{"formula": "YMnO₂(BO₃)", "sg": "P3, trigonal", "xc": "r²SCAN+U", "ΔHf [eV per atom]": -2.8}
{"formula": "Ni5GeO4(BO3)2", "sg": "C2/c", "xc": "r²SCAN+U", "ΔHf [eV per atom]": -1.8}
{"formula": "W₂N₃", "sg": "P6̄2m, hexagonal", "xc": "DFT (r2SCAN)", "ΔHf [eV per atom]": -0.5}
{"formula": "PrPtPb", "sg": "F4̄3m, cubic", "xc": "DFT (PBEsol)", "ΔHf [eV per atom]": -0.7}
{"formula": "Zn2ScGaS5", "sg": "R3m", "xc": "optB86b-vdW", "ΔHf [eV per atom]": -1.1}
{"formula": "Mn₃ZrS₅", "sg": "P2/c, monoclinic", "xc": "r²SCAN+rVV10", "ΔHf [eV per atom]": -1.3}
{"formula": "Cu₂MoO₅", "sg": "C2/m, monoclinic", "xc": "r²SCAN+U", "ΔHf [eV per atom]": -1.3}
{"formula": "NiPd₂Zn", "sg": "Fm3̄m, cubic", "xc": "DFT (r2SCAN)", "ΔHf [eV per atom]": -0.3}
{"formula": "Sr₃YFeN₄", "sg": "P2₁, monoclinic", "xc": "DFT (r2SCAN)", "ΔHf [eV per atom]": -1.0}
{"formula": "Ta2O2N", "sg": "P-6c2", "xc": "DFT (r2SCAN)", "ΔHf [eV per atom]": -2.2}
{"formula": "β-GeSe2", "sg": "P21/c", "case": "no spin", "xc": "r²SCAN+rVV10", "ΔHf [eV per atom]": -0.3, "measured": "GeSe2 (P21/c): formation enthalpy = -102 kJ/mol (by combustion calorimetry in fluorine)"}
{"formula": "Li₃Ag₂Al₅S₁₀", "sg": "Pc, monoclinic", "xc": "r²SCANh", "ΔHf [eV per atom]": -1.3}
{"formula": "Fe₂InO₄", "sg": "Cm, monoclinic", "xc": "r²SCAN+U", "ΔHf [eV per atom]": -1.7}
{"formula": "ScS2", "sg": "Immm", "xc": "r²SCAN+rVV10", "ΔHf [eV per atom]": -1.8}
{"formula": "Nb2V3Ge", "sg": "R-3m", "xc": "DFT (PBEsol)", "ΔHf [eV per atom]": -0.3}
{"formula": "Li₃MnAl₂NbO₇", "sg": "Pca2₁, orthorhombic", "xc": "r²SCAN+U", "ΔHf [eV per atom]": -2.7}
{"formula": "LuGaO", "sg": "Pc, monoclinic", "xc": "DFT (r2SCAN)", "ΔHf [eV per atom]": -2.3}
{"formula": "FeNi₂Au", "sg": "Pmc2₁, orthorhombic", "xc": "DFT (r2SCAN)", "ΔHf [eV per atom]": 0.0}
{"formula": "NaMnC", "sg": "P4/nmm, tetragonal", "xc": "DFT (r2SCAN)", "ΔHf [eV per atom]": 0.2}
{"formula": "Ba₂YGaTe₅", "sg": "Cmc2₁, orthorhombic", "xc": "DFT (r2SCAN)", "ΔHf [eV per atom]": -1.6}
{"formula": "Ag₂MgO₂", "sg": "P3̄m1, trigonal", "xc": "DFT (r2SCAN)", "ΔHf [eV per atom]": -1.2}
{"formula": "PtCu2P2", "sg": "P1", "xc": "r²SCAN+rVV10", "ΔHf [eV per atom]": -0.4}
{"formula": "Li₃Mn₄CuP₄", "sg": "Pccm, orthorhombic", "xc": "DFT (r2SCAN)", "ΔHf [eV per atom]": -0.7}
{"formula": "Ba₄SnIr₂O₁₂", "sg": "R3̄m, rhombohedral", "xc": "DFT (r2SCAN)", "ΔHf [eV per atom]": -2.0}